crystal; space group; system; experiment; method; remark; result
Mn2FePd9; P-3m1; -; -; PET-OMat-S (machine-learned potential); -; atomic volume 14.9 Å³ per atom
ordered BeS0.5Se0.5; I-42d; -3% isotropic strain within the (100) plane; -; HSE06; -; computed energy band gap 3.36 eV
ordered Zr0.75Ti0.25O2; P-43m; +2.4% isotropic strain within the (001) plane; -; PBEsol; doubtful: two programs disagree under PBEsol; harmonic average of the effective mass of holes over crystal directions 1.841 mₑ
GeSi8C; R3m; using the SnSi8C cell parameters; -; PBEsol; -; "elastic stiffness coefficient c33 193.8 GPa; elastic stiffness coefficient c44 54.36 GPa; ν_VRH 0.214; longitudinal wave velocity of the polycrystalline aggregate 7.556 km/s; S-wave velocity of the polycrystalline material 4.556 km/s; Debye temperature from elastic constants 560.2 K"
Cu4AlGa3O8; P1; -; -; PBEsol; -; atomic volume 11.5 Å³ per atom
Ba2Pt6Si; C2/m; on the lattice of Ca2Pt6Si; -; HISS; -; computed energy band gap 0.00 eV
tetragonal calcium titanate; I4/mcm; -0.75% axial strain in the [001] direction; -; rigid-ion Morse (force field); -; "strain energy 0.451 meV atom⁻¹; σ_uniaxial (tensile > 0) -1.728 GPa"
Cu2HgSiSe4; I-42m; -; -; MACE-MPA-0 (machine-learned potential); -; "Voigt–Reuss–Hill shear modulus 20.44 GPa; Hill-averaged Young's modulus 54.77 GPa; elastic stiffness coefficient c11 75.91 GPa; elastic stiffness coefficient c12 52.41 GPa; elastic stiffness coefficient c13 47.87 GPa; elastic stiffness coefficient c33 67.16 GPa"
LiCd2GaS4; I-4; +4.5% biaxial strain in the (001) plane; -; HSEsol; -; computed energy band gap 2.51 eV
AlGa3Sn4S4; Pm; -; -; LDA; doubtful: the cell's symmetry or starting geometry may have kept it from a lower structure; N(E) within ~0.4 eV of EF 0.367 states/eV per atom
Sb2S3; R-3c; -; Sb2S3 (Pnma): volume 24.37 Å³/atom (diffraction); r²SCANh; doubtful: it relaxed to a cell whose proportions differ from the given one's by over 8%; atomic volume 28.4 Å³ per atom
Sc3Ga3WO12; R3; -; -; OFR2; doubtful; electron effective mass m* 3.39 mₑ
Sb2AsBi; I-42d; -; -; SevenNet-0 (machine-learned potential); -; lowest zone-centre optic mode frequency (negative when imaginary) -50.82 cm^-1
ordered In0.4Ga0.6N; R3m; -; -; GFN1-xTB (tight binding); -; atomic volume 14.5 Å³ per atom
cubic perovskite TlNiF3; Pm-3m; -; -; r2SCAN; not the ground state; "Voigt–Reuss–Hill shear modulus 40.15 GPa; Hill-averaged Young's modulus 105.1 GPa; elastic stiffness coefficient c11 148.5 GPa; elastic stiffness coefficient c12 62.91 GPa; elastic stiffness coefficient c44 38.46 GPa; highest spin magnetic moment among all atomic sites 1.792 μB"
platinum monogermanide; P63/mmc; -; -; LDA; -; "elastic stiffness coefficient c13 130.3 GPa; elastic stiffness coefficient c33 351.6 GPa; elastic stiffness coefficient c44 62.63 GPa; ν_VRH 0.401; longitudinal wave velocity of the polycrystalline aggregate 4.132 km/s; S-wave velocity of the polycrystalline material 1.683 km/s"
ordered Sn0.1Ge0.3Si0.6; Imm2; -; -; MS0; -; computed Eg (direct) 0.537 eV
HfPdCu; I4mm; -; -; HSE06; -; "N(E) within ~0.2 eV of EF 0.285 states/eV per atom; mean carrier speed at the Fermi energy 6.553 10⁵ m/s; Voigt–Reuss–Hill shear modulus 66.65 GPa; Hill-averaged Young's modulus 174.9 GPa; elastic stiffness coefficient c11 203.7 GPa; elastic stiffness coefficient c12 140.9 GPa"
Ru2B3; P63/mmc; at 5 GPa; Ru2B3 (hexagonal, P63/mmc) at ambient pressure: a = 2.905, c = 12.81 Å, density 8.32 g/cm³ (theoretical density from lattice); r2SCAN; -; "lattice constant a 2.892 Å; cell parameter along the c axis 12.73 Å; mass density 8.448 g/cm³; mean nearest-neighbor separation 2.042 Å; minimum distance from Ru to its nearest neighbors 2.173 Å; longest Ru–X distance (X = first-shell neighbor) 2.179 Å"
FeCo8; I4/mmm; -1.6% axial strain in the [100] direction; -; PET-OMat-S (machine-learned potential); -; atomic volume 10.9 Å³ per atom
Cs2YBiS4; P2/m; -; -; PET-OMAD-S (machine-learned potential); -; formation energy from the elements -1.37 eV/atom
AgH4WNSe4; I-4; -; -; r²SCAN+D3(BJ); -; formation energy from the elements -0.35 eV/atom
Mn3Pt12Cu; P4/mmm; -; -; PBEsol; -; "S-wave velocity of the polycrystalline material 2.325 km/s; Debye temperature from elastic constants 318.7 K"
YMnRuGe2; I-4m2; -; -; MACE-MPA-0 (machine-learned potential); -; K0 123 GPa
Ge3Si2C; P3m1; under 2 GPa pressure; -; PBEsol; -; atomic volume 17.8 Å³ per atom
YPt2Ge2; P4/nmm; under 3 GPa pressure; -; CHGNet 0.3.0 (machine-learned potential); without LO-TO splitting; highest Γ-point phonon frequency 215 cm^-1
Cs4TlSb3; Pmm2; -; -; PBEsol; -; atomic volume 46.6 Å³ per atom
indium(I) bromide; Cmcm; -1.5% isotropic strain within the (010) plane; -; PET-OMAD-S+D3(BJ) (machine-learned potential); without LO-TO splitting; highest Γ-point phonon frequency 110 cm^-1
ScPtNiCu; Pmmm; -; -; HSE12s; -; computed energy band gap 0.00 eV
Cu2CoGeSe4; I-42m; -; -; SOGGA; not the ground state; "N(E) within ~0.2 eV of EF 0.560 states/eV per atom; near-EF spin polarization -41.86 %; highest spin magnetic moment among all atomic sites 1.729 μB"
ordered Al0.25Ga0.75N; Pmm2; -; -; PET-OMat-S (machine-learned potential); -; Debye temperature from elastic constants 670.2 K
AgZnAlSe3; Cc; -; -; LDA+U; doubtful: it includes the strain energy of another functional's geometry; total energy with respect to the Cm configuration with 71% unlike-atom pairs -0.498 meV atom⁻¹